| crystal | theory | remark | volume [Å³/atom] | experiment |
|---|---|---|---|---|
| stibnite (diantimony trisulfide) | BLYP | it relaxed far from the starting structure | 33.2 | volume = 24.16 Å³/atom (diffraction) |